Calculated properties

CdIn2Se2Te2 (C2), -1.5% uniaxial strain along [100] | GGA-PBE | hole mass (harmonic mean over directions): 0.179 m_e | energy relative to the unstrained cell: 1.206 meV/atom | uniaxial stress, positive in tension: -0.697 GPa
Ca4MoCr3O12 (P1) | PBE+U | lattice constant a: 6.663 Å | lattice constant b: 6.680 Å | lattice constant c: 6.687 Å
cubic NbN | r²SCAN (remark: doubtful) | density of states at the Fermi level: 0.469 states/eV per atom | mean Fermi velocity: 8.365 10⁵ m/s
ordered BaZr0.5Ti0.5O3 (Amm2), ε_[100] = +1%, uniaxial | GLLB-SC | calculated band gap: 5.1 eV; vs experimental value: unstrained BaZr0.5Ti0.5O3 (alloy, Pm-3m): band gap = 3.3 eV (diffuse reflectance)